First-principles data

RbLiWO4 (space group I-4, no. 82) was studied in DFT-r2SCAN, where its atomic volume equals 18.6 Å³ per atom.
Within DFT-HSE06, CdHg3Sb4As4 (space group R3m) (remark: doubtful: it includes the strain energy of another functional's geometry) is found to have an enthalpy of formation of 0.11 eV per atom.
AuAl (space group P213, no. 198) was studied in DFT-HSE06 (remark: without LO-TO splitting), where its highest phonon wavenumber at q = 0 (without LO–TO splitting) equals 266 cm^-1.
Zr2GaN (space group P63/mmc, no. 194) was studied in r2SCAN+D3(BJ)-ATM, where its enthalpy of formation equals -1.31 eV per atom.
Within rVV10, Se5S3 (space group P1, no. 1) (at 8 GPa) (remark: without LO-TO splitting) is found to have a highest phonon wavenumber at q = 0 (without LO–TO splitting) of 381 cm^-1.
CoTe (space group P63/mmc) was studied in DFT (LDA), where its atomic volume equals 16.2 Å³ per atom.
Within rVV10, TaPt2SSe5 (space group P3m1, no. 156) (-1.6% biaxial strain in the (0001) plane) is found to have a lowest zone-centre optic mode frequency (negative when imaginary) of 19.37 cm^-1.
Hf3ScTi4As4 (space group I4mm, no. 107) (on the lattice of Hf3ScTi4P4) was studied in MACE-MPA-0 (machine-learned potential), where its lowest zone-centre optic mode frequency (negative when imaginary) equals 91.32 cm^-1.
ordered MnAlSi0.75Ge0.25 (space group I4mm, no. 107) was studied in DFT-PBEsol, where its enthalpy of mixing ΔH_mix from the P4/nmm end members MnAlGe and MnAlSi equals 0.793 meV/atom, its Hill-averaged Poisson ratio equals 0.295, its longitudinal sound velocity vl (polycrystalline) equals 7.060 km s⁻¹, its transverse wave speed cT in a polycrystalline solid equals 3.805 km s⁻¹ and its ΘD (elastic) equals 527.0 K.
Ti5Mo (space group P-3m1, no. 164) was studied in DFT-r2SCAN, where its crystal density equals 5.594 g/cm3, its average nearest-neighbor distance ⟨dNN⟩ equals 2.732 Å, its lattice parameter a equals 4.512 Å, its unit-cell parameter c equals 5.645 Å and its mean first-shell distance at the Ti site equals 2.939 Å.
Within DD-RSH-CAM, orthorhombic silicon disulfide (space group Ibam, no. 72) is found to have a computed VBM–CBM gap of 5.14 eV.
In3GaAsBi3 (space group R3m, no. 160) was studied in PET-OMat-S (machine-learned potential), where its atomic volume equals 35.9 Å³ per atom.
AgAuGa2Se4 (space group I-4, no. 82) was studied in DFT-r2SCAN (remark: doubtful: the gap is so narrow that the bands may be inverted), where its conduction-band effective mass equals 0.04 mₑ.
Within DFT-PBEsol, InFeF6 (space group P-1, no. 2) is found to have a ΘD (elastic) of 328.9 K.
Within r2SCANh, ordered Cd0.25Zn0.75O (space group P-43m, no. 215) (on the lattice of MgZn3O4) is found to have a computed direct gap Eg,dir of 1.666 eV. Measurements on Cd0.25Zn0.75O (alloy, P63mc) find a band gap of 2.46 eV (film, near-band-edge luminescence).
Within SevenNet-l3i5 (machine-learned potential), KRb2CuO2 (space group I4/mmm, no. 139) is found to have an enthalpy of formation of -0.99 eV per atom.
Within PBEsol+D3(BJ)+SOC, ordered Al0.5Ga0.5 (space group P-6m2, no. 187) is found to have an average DOS within approximately ±0.2 eV of the Fermi level of 0.415 states/eV per atom.
Within r2SCAN+SOC, PdNiSn4 (space group P4/mmm, no. 123) is found to have an atomic volume of 21.4 Å³ per atom.
Hf2SiPTe2 (space group P-4m2, no. 115) was studied in rVV10 (remark: without LO-TO splitting), where its highest phonon wavenumber at q = 0 (without LO–TO splitting) equals 361 cm^-1.
Hf3ZrO8 (space group P-4m2) was studied in DFT-PBEsol, where its computed direct gap Eg,dir equals 4.331 eV.
Within r2SCAN+SOC, TiTaW2Si2 (space group Fmm2) is found to have a computed VBM–CBM gap of 0.00 eV.
ordered Ta2Ge0.5Si0.5N (space group P-6m2, no. 187) was studied in N12, where its atomic volume equals 13.4 Å³ per atom.
BaLuO6Br (space group P312) was studied in vdW-DF2, where its computed VBM–CBM gap equals 0.31 eV.
Within TPSS, SrAu2Zn2 (space group I4/mmm, no. 139) is found to have an atomic volume of 21.2 Å³ per atom.
Within DFT-PBEsol, NaBiHf2O6 (space group Imm2, no. 44) (+2% uniaxial strain along [001], other dimensions held) (remark: without LO-TO splitting) is found to have a highest phonon wavenumber at q = 0 (without LO–TO splitting) of 772 cm^-1.
Within SevenNet-0 (machine-learned potential), AgNaSn2Cl6 (space group R3, no. 146) is found to have an atomic volume of 29.6 Å³ per atom.
BaSrMgB2S6 (space group Cm, no. 8) was studied in DFT-PBEsol, where its atomic volume equals 21.2 Å³ per atom.
Within HSE06+D3(BJ), WSeTe (space group Pm, no. 6) is found to have a computed VBM–CBM gap of 1.22 eV.
Within HLE17, Sr6GeO8 (space group Fm-3m, no. 225) is found to have a conduction-band effective mass of 0.48 mₑ.
Within HISS, orthorhombic ruthenium diboride (+1% biaxial strain in the (100) plane, other dimensions held) (remark: without LO-TO splitting) is found to have a highest phonon wavenumber at q = 0 (without LO–TO splitting) of 859 cm^-1.
Within DFT-HSE06, Sc2HfGa (space group P4/mmm, no. 123) is found to have a B0 of 83 GPa.
NaLaOsH6 (space group F-43m) was studied in PBEsol+D3(BJ), where its elastic stiffness c44 equals 37.19 GPa, its Hill-averaged Poisson ratio equals 0.270, its longitudinal sound velocity vl (polycrystalline) equals 4.295 km s⁻¹, its transverse wave speed cT in a polycrystalline solid equals 2.411 km s⁻¹ and its ΘD (elastic) equals 368.1 K.